First-principles data

[PET-MAD-S 1.6 (machine-learned potential)] rhombohedral WLuAs3 [R-3c, rhombohedral]: cell volume per atom = 20.9 Å^3/atom
[MACE-MPA-0 (machine-learned potential)] tetragonal RuHfSr2O6 [I4/m, tetragonal]: cell volume per atom = 13.3 Å^3/atom
[PET-OMat-S (machine-learned potential)] tetragonal Bi2MnCa [P4/nmm, tetragonal], biaxially strained by -3% in the (110) plane: cell volume per atom = 26.8 Å^3/atom [experimental value: unstrained Bi2MnCa (P4/nmm): volume = 28.05 Å³/atom (diffraction)]
[CHGNet 0.3.0 (machine-learned potential)] monoclinic HgCd5Se3Te3 [Cm, monoclinic]: cell volume per atom = 33.2 Å^3/atom
[LDA] orthorhombic Ta2SrNaO6 [Cmmm, orthorhombic], biaxially strained by +1% in the (001) plane: cell volume per atom = 12.5 Å^3/atom
[r2SCAN] orthorhombic Bi2ZnSr2 [Ibam, orthorhombic]: cell volume per atom = 33.8 Å^3/atom
[PET-OMat-S (machine-learned potential)] cubic NaS [Pm-3m, cubic], at p = 6 GPa: cell volume per atom = 17.3 Å^3/atom [experimental value: NaS (R-3m) at ambient pressure: volume = 26.23 Å³/atom (diffraction)]
[PBE] tetragonal ordered Hf0.25Zr0.75O2 [P-42m, tetragonal]: cell volume per atom = 11.5 Å^3/atom
[r2SCAN] YPt2 [Fd-3m]: cell volume per atom = 18.7 Å^3/atom [experimental value: volume = 18.22 Å³/atom (diffraction)]
[PBE+D3(BJ)] CaH2O2 [P-3m1]: cell volume per atom = 10.6 Å^3/atom [experimental value: volume = 10.97 Å³/atom (298 K, diffraction)]
[PBEsol] monoclinic Al2YBN4 [Pm, monoclinic]: cell volume per atom = 12.0 Å^3/atom
[PBE+rVV10L] cubic PbTiO3 [Pm-3m], started as Pm-3m: cell volume per atom = 12.3 Å^3/atom [experimental value: PbTiO3 (P4mm): volume = 12.68 Å³/atom (298 K, diffraction)]
[MACE-MPA-0+D3(BJ) (machine-learned potential)] cubic ordered In0.75Ga0.25P [P-43m, cubic], -1% [110] uniaxial strain: cell volume per atom = 24.4 Å^3/atom
[CHGNet 0.3.0 (machine-learned potential)] monoclinic ordered Zr0.25Ti0.75O2 [Cm, monoclinic], at p = 20 GPa: cell volume per atom = 10.6 Å^3/atom
[PBEsol] orthorhombic AlGa2Sb3 [Imm2, orthorhombic], -2% [100] uniaxial strain: cell volume per atom = 28.5 Å^3/atom
[PBEsol] orthorhombic ordered Hf0.25Ti0.75O2 [C222, orthorhombic]: cell volume per atom = 12.0 Å^3/atom
[PBE] orthorhombic PtHfSi2 [Pmn21, orthorhombic], biaxially strained by -3% in the (100) plane: cell volume per atom = 15.3 Å^3/atom
[PBEsol] GaP: cell volume per atom = 20.6 Å^3/atom [experimental value: volume = 20.24 Å³/atom (diffraction)]
[r2SCAN] rhombohedral SnSb2O6 [R3, rhombohedral], R3 site ordering, fraction of unlike pairs = 45%: cell volume per atom = 15.1 Å^3/atom
[PET-MAD-S 1.6 (machine-learned potential)] trigonal ordered Ga0.5Al0.5As [P3m1, trigonal]: cell volume per atom = 22.9 Å^3/atom
[PBE+D3] rock salt KBr: cell volume per atom = 37.8 Å^3/atom [experimental value: volume = 35.69 Å³/atom (diffraction)]
[PBEsol] rhombohedral NaAsSe2 [R-3m, rhombohedral]: cell volume per atom = 22.6 Å^3/atom [experimental value: NaAsSe2 (Pc): volume = 25.47 Å³/atom (100 K, diffraction)]
[PBEsol] trigonal TiZrHfN3 [P3m1, trigonal], biaxially strained by -2.4% in the (0001) plane: cell volume per atom = 10.5 Å^3/atom
[PBE] Mg3Sb2 [Pn-3m]: cell volume per atom = 29.7 Å^3/atom [experimental value: Mg3Sb2 (P-3m1): volume = 26.18 Å³/atom (diffraction)]
[SevenNet-0+D3(BJ) (machine-learned potential)] CdMnTe2 [Cm]: cell volume per atom = 32.4 Å^3/atom
[PBE] orthorhombic Mo3V3Al2 [Pmm2, orthorhombic]: cell volume per atom = 14.8 Å^3/atom
[LDA] orthorhombic ZnNiMg [Imma, orthorhombic], at p = 12 GPa: cell volume per atom = 12.6 Å^3/atom
[PBEsol] cubic LaAlO3 [Pm-3m]: cell volume per atom = 10.8 Å^3/atom [experimental value: volume = 11.08 Å³/atom (diffraction)]
[PBE] rhombohedral HfSSe [R3m, rhombohedral]: cell volume per atom = 24.8 Å^3/atom
[revPBE] SiC [Imm2]: cell volume per atom = 10.9 Å^3/atom [experimental value: SiC (24-layer polytype, R3m): volume = 10.37 Å³/atom (diffraction)]
[SevenNet-0 (machine-learned potential)] monoclinic Co2Fe [C2/m, monoclinic], -0.75% [001] uniaxial strain: cell volume per atom = 11.1 Å^3/atom
[PET-OMat-S (machine-learned potential)] trigonal NiRu2Co [P3m1, trigonal]: cell volume per atom = 12.5 Å^3/atom